Calculated properties

MoTi2CN2 [Imm2]
functional: PBEsol
formation energy per atom: -1.2 eV atom⁻¹

NbZr2O6 [P-3m1]
functional: MACE-MPA-0 (machine-learned potential)
formation energy per atom: -3.1 eV atom⁻¹

MgGeAs2 [P3m1]
functional: LDA
formation energy per atom: -0.1 eV atom⁻¹

ZnMn3Te4 [P-3m1]
functional: PBEsol
formation energy per atom: 0.0 eV atom⁻¹

CaSi2 [Fm-3m]
functional: LDA
formation energy per atom: 0.4 eV atom⁻¹
observed: CaSi2 (R-3m): formation enthalpy -113 kJ/mol (give or take 0.017, at 298 K, from vapour pressures by Knudsen effusion)

CrAgKF6 [Imma]
functional: PBE+U
formation energy per atom: -2.5 eV atom⁻¹

ordered Ta0.25Nb0.75N [R-3m]
functional: PET-OMat-S (machine-learned potential)
formation energy per atom: -0.9 eV atom⁻¹

Mg3EuCs4F12 [R-3m]
functional: PBE+U
formation energy per atom: -3.6 eV atom⁻¹

TaHfCaSrO6 [I-4]
functional: PBE
remark: doubtful: it includes the strain energy of another functional's geometry
formation energy per atom: -3.1 eV atom⁻¹

ordered Ge0.5Si2.5N4 [Pm]
functional: AM05
remark: doubtful: it includes the strain energy of another functional's geometry
formation energy per atom: -1.1 eV atom⁻¹

Cr4MgSe8 [R3m]
functional: PBE
formation energy per atom: -0.6 eV atom⁻¹

ReWS2Se2 [P3m1]
functional: PET-OMat-S (machine-learned potential)
remark: doubtful: it includes the strain energy of another functional's geometry
formation energy per atom: -0.4 eV atom⁻¹

WNbCN [R3m]
functional: r2SCAN
remark: doubtful: it includes the strain energy of another functional's geometry
formation energy per atom: -0.4 eV atom⁻¹

WNbS2Se2, sheet
functional: PBE
formation energy per atom: -0.8 eV atom⁻¹

ReWS4 [P-6m2]
functional: PBEsol
remark: doubtful: it includes the strain energy of another functional's geometry
formation energy per atom: -0.7 eV atom⁻¹

HgZnAg2As2S6 [P1]
functional: LDA
formation energy per atom: -0.3 eV atom⁻¹